First-principles data

We ran GGA-PBEsol on ordered In0.5Ga0.5AlO3 (R3, No. 146) (-2.4% equibiaxial strain in (0001)) and found that its lattice constant a is 4.900 Å, its lattice constant c is 13.57 Å, its density is 5.907 g/cm³, its mean distance to the nearest neighbour is 1.886 Å, its shortest distance from Al to its first shell of neighbours is 1.850 Å and its longest distance from Al to its first shell of neighbours is 1.970 Å.

We ran GGA-PBE on ordered Ba0.5Sr0.5HfO3 (P4/mmm, No. 123) (uniaxial strain ε = +2% along [110]) (remark: doubtful: the cells may differ in a second way, such as a distortion that only some of them made, so their differences needn't come from the stated change) and found that its lattice constant a is 5.945 Å, its lattice constant c is 4.172 Å, its density is 7.637 g/cm³, its mean distance to the nearest neighbour is 2.241 Å, its shortest distance from Sr to its first shell of neighbours is 2.783 Å and its longest distance from Sr to its first shell of neighbours is 3.122 Å.

When CoPt2NiSi2 (R3m, No. 160) (at a pressure of 20 GPa) is calculated with r²SCAN, the lattice constant a is 3.760 Å, the lattice constant c is 18.47 Å, the density is 12.43 g/cm³, the mean distance to the nearest neighbour is 2.221 Å, the shortest distance from Co to its first shell of neighbours is 2.162 Å and the longest distance from Co to its first shell of neighbours is 2.277 Å.

When NaInBr4 (P3m1) is calculated with PBE+D3(BJ), the lattice constant a is 4.153 Å, the lattice constant c is 11.08 Å, the density is 4.590 g/cm³, the mean distance to the nearest neighbour is 2.876 Å, the shortest distance from Br to its first shell of neighbours is 2.841 Å and the longest distance from Br to its first shell of neighbours is 3.309 Å.

When Hf4Ti4Co7In15 (Imm2) is calculated with GGA-PBE, the lattice constant a is 9.135 Å, the lattice constant b is 9.194 Å and the lattice constant c is 13.03 Å.

When tetragonal ZrO2 (+1.5% equibiaxial strain in (110)) is calculated with GGA-PBE, the lattice constant a is 3.639 Å, the lattice constant c is 5.360 Å, the density is 5.767 g/cm³, the mean distance to the nearest neighbour is 2.079 Å, the shortest distance from O to its first shell of neighbours is 2.079 Å and the longest distance from O to its first shell of neighbours is 2.079 Å. As measured, unstrained ZrO2 (tetragonal, P42/nmc) has a = 5.11 Å (face-centred fluorite-type cell) and a density of 6.1 g/cm³ (theoretical density).

When RuWCN (P-6m2, No. 187) (at a pressure of 12 GPa) is calculated with GGA-PBEsol, the lattice constant a is 2.840 Å, the lattice constant c is 11.11 Å, the density is 13.31 g/cm³, the mean distance to the nearest neighbour is 2.123 Å, the shortest distance from W to its first shell of neighbours is 2.103 Å and the longest distance from W to its first shell of neighbours is 2.158 Å.

We ran GGA-PBEsol on Pb6ZnSe7 (R-3m, No. 166) and found that its lattice constant a is 4.225 Å, its lattice constant c is 72.79 Å, its density is 8.240 g/cm³, its mean distance to the nearest neighbour is 2.973 Å, its shortest distance from Zn to its first shell of neighbours is 2.764 Å and its longest distance from Zn to its first shell of neighbours is 2.764 Å.

When Sc4RuZnGa2 (R-3m, No. 166) (uniaxial strain ε = -2.25% along [0001]) is calculated with GGA-PBEsol, the lattice constant a is 4.644 Å, the lattice constant c is 22.09 Å, the density is 5.865 g/cm³, the mean distance to the nearest neighbour is 2.734 Å, the shortest distance from Sc to its first shell of neighbours is 2.693 Å and the longest distance from Sc to its first shell of neighbours is 3.235 Å.

When ordered Sn2CdSe1.5Te1.5 (P2/m, No. 10) (at a pressure of 4 GPa) is calculated with r²SCAN, the lattice constant a is 7.347 Å, the lattice constant b is 4.259 Å, the lattice constant c is 10.25 Å, the density is 6.832 g/cm³, the mean distance to the nearest neighbour is 2.924 Å and the mean distance from the Cd site to its 6 nearest neighbours is 2.936 Å.

We ran GGA-PBEsol on GeSi2 (P-3m1, No. 164) and found that its lattice constant a is 3.892 Å, its lattice constant c is 9.531 Å, its density is 3.421 g/cm³ and its mean distance to the nearest neighbour is 2.368 Å.

When ordered WS0.5Se1.5 (P-6m2, No. 187) is calculated with PBE+D3(BJ), the lattice constant a is 3.247 Å, the lattice constant c is 25.26 Å, the density is 9.165 g/cm³ and the mean distance to the nearest neighbour is 2.495 Å.

When cubic AlP (+3% equibiaxial strain in (111)) is calculated with GGA-PBEsol, the lattice constant a is 5.553 Å, the density is 2.252 g/cm³, the mean distance to the nearest neighbour is 2.373 Å, the shortest distance from Al to its first shell of neighbours is 2.373 Å, the longest distance from Al to its first shell of neighbours is 2.415 Å and the strain normal to the (111) plane is -1.600 %. Experimentally, unstrained AlP (F-43m) has a density of 2.38 g/cm³ (298 K). Experimentally, unstrained AlP (sphalerite, F-43m) has a = 5.451 Å (298 K).

When NaVOF3 (C2/m) is calculated with PBE+U, the lattice constant a is 13.39 Å, the lattice constant b is 7.490 Å, the lattice constant c is 6.694 Å and the β of the conventional cell is 103.1 °.

We ran GGA-PBE on TiNbVN3 (Imm2, No. 44) (uniaxial strain ε = +1.5% along [100]) and found that its lattice constant a is 3.050 Å, its lattice constant b is 4.280 Å, its lattice constant c is 9.049 Å, its density is 6.572 g/cm³, its mean distance to the nearest neighbour is 2.108 Å and its shortest distance from Nb to its first shell of neighbours is 2.141 Å.

We ran GGA-PBE on β-Si3N4 (P63/m) and found that its lattice constant a is 7.664 Å, its lattice constant c is 2.926 Å, its density is 3.130 g/cm³ and its mean distance to the nearest neighbour is 1.745 Å. Experiment gives it a = 7.602, c = 2.906 Å (150 K, diffraction) and a density of 3.2 g/cm³ (ceramic, hot-pressed, >95% Si3N4).

We ran r²SCAN on MgCu6Zn (P4/mmm) (+1.6% biaxial strain in the (110) plane) and found that its lattice constant a is 3.693 Å, its lattice constant c is 7.452 Å, its density is 7.698 g/cm³, its mean distance to the nearest neighbour is 2.575 Å, its shortest distance from Cu to its first shell of neighbours is 2.575 Å and its longest distance from Cu to its first shell of neighbours is 2.668 Å.

We ran GGA-PBE on Ti4CN3 (Cmmm) (-1% biaxial strain in the (100) plane) and found that its lattice constant a is 6.075 Å, its lattice constant b is 8.453 Å, its lattice constant c is 2.984 Å, its density is 5.320 g/cm³, its mean distance to the nearest neighbour is 2.109 Å and its shortest distance from C to its first shell of neighbours is 2.096 Å.

When TbNi2Sb2 (P4/nmm, No. 129) is calculated with GGA-PBE, the lattice constant a is 4.409 Å and the lattice constant c is 10.03 Å.

We ran GGA-PBEsol on LaBiFe2O6 (R32, No. 155) and found that its lattice constant a is 5.461 Å, its lattice constant c is 13.01 Å, its density is 8.240 g/cm³ and its mean distance to the nearest neighbour is 2.031 Å.

We ran GGA-PBEsol on theta-TaN (-1% equibiaxial strain in (0001)) and found that its lattice constant a is 2.894 Å, its lattice constant c is 2.882 Å, its density is 15.49 g/cm³, its mean distance to the nearest neighbour is 2.206 Å, its shortest distance from N to its first shell of neighbours is 2.206 Å and its longest distance from N to its first shell of neighbours is 2.206 Å. Experiment gives unstrained TaN (P-6m2) a = 2.934, c = 2.883 Å (powder XRD refinement). Experiment gives unstrained TaN (hexagonal, P-62m) a density of 14.36 g/cm³ (theoretical density).

When NaMgF3 (Pnma) is calculated with r²SCAN, the lattice constant a is 5.483 Å, the lattice constant b is 7.622 Å, the lattice constant c is 5.319 Å, the density is 3.116 g/cm³, the mean distance to the nearest neighbour is 2.039 Å and the shortest distance from Mg to another atom is 1.979 Å. Experiment gives it a = 5.487, b = 7.664, c = 5.358 Å (275 K, diffraction, on the paper's own axes) and a density of 3.058 g/cm³ (orthorhombic perovskite, 298 K).

We ran GGA-PBE on Li7TaO6 (R3, No. 146) (+0.5% equibiaxial strain in (0001)) and found that its lattice constant a is 5.601 Å, its lattice constant c is 14.66 Å, its density is 4.071 g/cm³, its mean distance to the nearest neighbour is 1.943 Å, its shortest distance from Ta to its first shell of neighbours is 1.999 Å and its longest distance from Ta to its first shell of neighbours is 2.049 Å.

When Co2PtNi (Cmmm) (-0.75% uniaxial strain along [001]) is calculated with GGA-PBEsol, the lattice constant a is 5.048 Å, the lattice constant b is 7.256 Å, the lattice constant c is 2.561 Å, the density is 13.16 g/cm³, the mean distance to the nearest neighbour is 2.524 Å and the shortest distance from Ni to its first shell of neighbours is 2.524 Å.